r²SCAN gives infinite-layer CaCuO2 a volume of 12 Å³/atom.

As measured, O5TaV (Pnma) at ambient pressure has a volume of 16.19 Å³/atom (diffraction). PET-MAD-S 1.6 (machine-learned potential) gives O5TaV [Cmcm, no. 63] (at p = 6 GPa) a volume of 15 Å³/atom.